First-principles data

formula & space group & case & functional & remark & result & experimental value \\
\hline
W2V6Ti3Ta & R-3m, rhombohedral & R-3m-ordered, unlike-pair fraction 50% & DFT-r2SCAN & - & formation energy from the elements 0.00 eV per atom & - \\
TaTi2MgO6 & R3, rhombohedral & - & PET-OMat-S (machine-learned potential) & - & atomic volume 10.9 Å³ per atom & - \\
WVZr & Imma, orthorhombic & - & DFT-PBEsol & - & atomic volume 17.1 Å³ per atom & - \\
C12H4N4S3 & Pna21, orthorhombic & - & r2SCAN+D3(BJ) & doubtful: two programs disagree under rVV10 & unit-cell parameter a 7.169 Å & a = 7.227, b = 18.902, c = 8.36 Å (173 K, diffraction, on the paper's own axes) \\
Pd4MnSc5 & P4/mmm, tetragonal & magnetic moments reversed on every other (100) plane & DFT-PBEsol & doubtful & maximum local spin moment 1.355 μB; total energy relative to the ferromagnetically initialized calculation 19.87 meV per Mn atom & - \\
NiAgCu6 & P2/m & at 7.5 GPa & DFT-PBEsol & - & atomic volume 11.4 Å³ per atom & - \\
Pd8NbTi & P4/m, tetragonal & external pressure of 6 GPa & optPBE-vdW & - & DOS near EF (about ±0.2 eV) 0.867 states/eV per atom & - \\
C4H4N8 & P21/c, monoclinic & external pressure of 0.5 GPa & vdW-DF-cx & - & calculated lowest direct bandgap 2.465 eV & - \\
VScSb & I4/mmm, tetragonal & - & PET-MAD-S 1.6 (machine-learned potential) & - & Hill shear modulus 40.96 GPa; aggregate Young's modulus Y (VRH) 106.2 GPa; elastic modulus C11 115.1 GPa; elastic modulus C12 79.40 GPa; elastic modulus C13 57.70 GPa; elastic modulus C33 166.6 GPa & - \\
Pd2Nb & Immm, orthorhombic & - & DFT-PBEsol & - & atomic volume 15.2 Å³ per atom & - \\
VHgS2 & Pmc21, orthorhombic & spin-polarized, FM & HSE06+D3(BJ) & - & DOS near EF (about ±0.4 eV) 0.173 states/eV per atom; electron spin polarization in an energy window around EF 47.65 %; maximum local spin moment 1.341 μB & - \\
SnSiSe & P4/nmm, tetragonal & - & PET-OMAD-S (machine-learned potential) & - & lowest optical phonon frequency at Γ (imaginary shown as negative) -89.27 cm^-1 & - \\